1. BaCu2O3 (No. 65): PBEsol+DMFT long-time d-shell moment in the paramagnet (maximum over sites) 0.788 μ_B, largest instantaneous d-electron local moment 0.920 μ_B
2. Mg2HgZnS4 (P-4m2): DFT-PBEsol CBM effective mass 0.19 mₑ
3. Sr4S3Se (No. 221): PET-OMAD-S (machine-learned potential) bulk modulus B 48 GPa
4. La2Cr2O3S2 (I4/mmm): DFT-r2SCAN (remark: not the ground state; without LO-TO splitting) top zone-centre optical mode 472 cm-1
5. gallium(II) oxide (No. 71): DFT-HSE06 computed bandgap 3.1 eV
6. magnesium metaphosphate (No. 12): DFT (LDA) CBM effective mass 0.48 mₑ
7. LaTiAs (No. 129): HSEsol average volume per atom 22 Å^3/atom
8. SrScGa (No. 129): DFT-r2SCAN maximum zone-centre phonon frequency ω_max of the modelled cell 250.1 cm-1
9. Li2AuI (Fm-3m): DFT-r2SCAN average volume per atom 22 Å^3/atom
10. MgCu5 (P6/mmm): SevenNet-0 (machine-learned potential) (remark: without LO-TO splitting) top zone-centre optical mode 298 cm-1
11. Y4O (No. 221): DFT-HSE06 computed bandgap 0.0 eV
12. HfMoGe (No. 62), uniaxial strain ε = +1.5% along [010]: WC N(E) within ~0.4 eV of EF 0.469 states/eV per atom
13. stannite Cu2ZnGeTe4: DFT-r2SCAN (remark: without LO-TO splitting) top zone-centre optical mode 223 cm-1
14. Pd9AlSn2 (P-3m1): DFT-r2SCAN average volume per atom 16 Å^3/atom
15. ScMoSnN (P63mc): DFT-PBEsol ΔHf -0.8 eV atom⁻¹
16. hexagonal tantalum heminitride (No. 162): DFT-r2SCAN ΔHf -1.0 eV atom⁻¹; vs observed: formation enthalpy -270.7 kJ/mol (298.15 K, combustion bomb calorimetry)